rock-salt BaS (space group Fm-3m) (-0.5% biaxial strain in the (001) plane) was studied in GW (G0W0@PBE), where its calculated lowest direct bandgap equals 3.675 eV. When unstrained BaS (NaCl type, Fm-3m) is measured, the smallest direct gap is 3.94 eV (single crystal, 2 K, direct gap at X point).
O3-NaRhO<sub>2</sub> (-3% biaxial strain in the (0001) plane) was studied in HSE06@PBE, where its calculated lowest direct bandgap equals 3.306 eV. Experiment gives unstrained NaRhO2 (R-3m) a band gap of 1.8 eV (298 K, UV-vis diffuse reflectance).
Within GW (G0W0@PBE), GaAs (at 4 GPa) is found to have a calculated lowest direct bandgap of 1.450 eV. When GaAs (F-43m) at ambient pressure is measured, the band gap is 1.43 eV (bulk).
Within AM05, tetragonal MgH<sub>2</sub> (+2.25% shear strain between [001] and [100]) is found to have a calculated lowest direct bandgap of 4.292 eV.
LiBaF<sub>3</sub> (space group Pm-3m, no. 221) was studied in HSE06@PBE, where its calculated lowest direct bandgap equals 8.896 eV. In experiments on it, the optical gap is 10.08 eV (single crystal, VUV absorption edge).
zinc-blende CdSe (at 2 GPa) was studied in DFT-HSE06, where its calculated lowest direct bandgap equals 1.321 eV. Experimentally, CdSe (zincblende, F-43m) at ambient pressure has a band gap of 1.7 eV (300 K).
Within PBE0, LiC (space group Immm) (+1.6% biaxial strain in the (001) plane) is found to have a calculated lowest direct bandgap of 5.454 eV.
fluorite-type SrCl<sub>2</sub> (+3% biaxial strain in the (001) plane) was studied in HSE06@PBE, where its calculated lowest direct bandgap equals 6.598 eV. Experimentally, unstrained SrCl2 (Fm-3m) has a band gap of 7.5 eV (Cl K and L2).
AlAs (+0.5% uniaxial strain along [111]) was studied in DFT-PBEsol, where its calculated lowest direct bandgap equals 1.857 eV. Measurements on unstrained AlAs (zincblende, F-43m) find a smallest direct gap of 3.02 eV (300 K, earlier measurement quoted from literature).
FeAs<sub>2</sub> (space group Pnnm, no. 58) was studied in GW (G0W0@PBE), where its calculated lowest direct bandgap equals 0.679 eV.
Within PBE+D3(BJ), BN (space group F-43m) (-3% uniaxial strain along [110]) is found to have a calculated lowest direct bandgap of 8.335 eV. In the lab, BN (hexagonal (h-BN), P63/mmc) shows a smallest direct gap of 6.45 eV (film, doped, 300 K, photocurrent excitation spectroscopy).
GaAlSb2 (space group P-4m2) (+1.5% biaxial strain in the (001) plane) was studied in DFT-PBEsol, where its calculated lowest direct bandgap equals 0.296 eV.
Within PBE0@PBE, otavite (CdCO<sub>3</sub>) (space group R-3c, no. 167) (at 3 GPa) is found to have a calculated lowest direct bandgap of 6.434 eV.
Within GW (G0W0@PBE), AlBNP (space group P3m1, no. 156) (+1.6% biaxial strain in the (0001) plane) is found to have a calculated lowest direct bandgap of 2.313 eV.
ordered Sc<sub>0.5</sub>Ga<sub>0.5</sub>N (space group P-4m2, no. 115) was studied in DFT-PBEsol, where its calculated lowest direct bandgap equals 2.083 eV.
Within DFT-PBEsol, CuAu-ordered Ga<sub>0.5</sub>Al<sub>0.5</sub>As (space group P-4m2, no. 115) is found to have a calculated lowest direct bandgap of 0.994 eV.